First-principles data

At the r2SCAN level, a (112̄0)-oriented surface of ordered Cd₀.₅Zn₀.₅Se (P3m1) (6.2 Å film) shows an E_surf of 0.3 J/m².

According to HSE06@PBE, a (1 0 1)-oriented surface of NaGaTe₂ (I4/mcm) (13.0 Å film) has a calculated bandgap of 1.4 eV.

At the PBEsol level, neutral lithium on the antimony site (Li_Sb) in Li₃Sb (Pm3̄m) (32-atom cell) shows a density of electronic states g(E) within roughly 0.4 eV on either side of the Fermi level of 0.296 states/eV per atom.

At the PBEsol level, RuPd (P4/mmm) shows a shear sound speed (polycrystalline) of 3.234 km/s and a Debye characteristic temperature from elastic data of 446.7 K.

At the PBEsol level, Rb2KNaS6 (Cm) shows an average high-frequency dielectric constant of 4.432 and an orientationally averaged refractive index in the long-wavelength limit of 2.105.

At the r2SCAN level, a sheet of Tl2O (R-3m) (2 layers) shows a hole effective mass (harmonic mean over directions) of 0.525 mₑ.

At the PET-MAD-S 1.6 (machine-learned potential) level, a (0 1 0)-oriented surface of AgCuS (Cmcm) (6.7 Å film) shows an E_surf of 0.4 J/m².

At the LDA level, a (112̄0)-oriented surface of ordered Ga₀.₅Al₀.₅P (P3m1) (9.6 Å film) shows a ⟨dNN⟩ of 2.313 angstrom, a slab thickness between the outermost nuclei of 8.012 angstrom and a minimum distance between any two atoms of 2.271 angstrom.

According to HSE03, Co3Se4 (C2/m) has a largest on-site spin moment of 1.146 Bohr magnetons.

According to LDA, a (1 1 1)-oriented surface of fluorite CaF₂ (15.9 Å film) has a calculated bandgap of 6.6 eV. Experimentally, bulk CaF2 (Fm-3m) has a band gap of 12.2 eV.

At the PBE level, a (0 1 0)-oriented surface of NbMo (Cmmm) (9.1 Å film) shows an E_surf of 2.5 J/m².

At the rSCAN level, rhombohedral GeSe (R3m) shows a calculated bandgap of 0.5 eV. As measured, GeSe (Pnma) has a band gap of 1.0 eV (single crystal, optical absorption).

At the rSCAN level, the (010) surface of Y2O3 (Pbcn) (5.8 Å film) shows a CBM depth below vacuum of 2.5 eV. In experiments on Y2O3 (Ia-3), the electron affinity is 1.84 eV.

According to PBEsol, Ca12SiGe3O4 (Pmm2) has a volume of 20 Å³ per atom.

At the WC level, a (0 0 1)-oriented surface of PdBiSb (P1̄) (12.6 Å film) shows a density of electronic states g(E) within roughly 0.2 eV on either side of the Fermi level of 0.508 states/eV per atom.

According to PBEsol, a (1 0 0)-oriented surface of C54 TiGe₂ (Fddd) (5.0 Å film) has a density of electronic states g(E) within roughly 0.2 eV on either side of the Fermi level of 0.726 states/eV per atom.

According to PBEsol, a (1 0 0)-oriented surface of Pb₃SSeTe (I4mm) (8.7 Å film) has a calculated bandgap of 0.7 eV.

At the r2SCAN level, the neutral lithium vacancy (V_Li) in layered LiTiO₂ (28-atom cell) shows a density of electronic states g(E) within roughly 0.4 eV on either side of the Fermi level of 0.418 states/eV per atom.

According to r2SCAN+rVV10, Ta₂CrSi₆ (C222) has a density of electronic states g(E) within roughly 0.2 eV on either side of the Fermi level of 0.368 states/eV per atom.

At the PBE+D3(BJ) level, a neutral indium interstitial (Inᵢ) in In₃GaSe₂S₂ (P3m1) (32-atom cell) shows a largest displacement of a host atom of 2.513 angstrom.

At the PBEsol level, Sn₃PtS₈ (R3̄m) shows a ΔEf of -0.4 eV per atom.

At the PBE0@PBE level, a (0 1 0)-oriented surface of YNbO₄ (P2/c) (10.8 Å film) shows a calculated smallest direct gap of 6.055 eV. As measured, bulk YNbO4 (C2/c) has a band gap of 4.1 eV.

At the GFN1-xTB (tight binding) level, the neutral selenium vacancy (V_Se) (site 6 of 6) in WZr₃S₂Se₆ (P3m1) (36-atom cell) (remark: doubtful: it relaxed to a cell whose proportions differ from the given one's by over 8%) shows a density of electronic states g(E) within roughly 0.4 eV on either side of the Fermi level of 0.518 states/eV per atom.

At the PBEsol level, a neutral N vacancy in HfN (P63/mmc) (36-atom cell) shows a density of electronic states g(E) within roughly 0.4 eV on either side of the Fermi level of 0.265 states/eV per atom.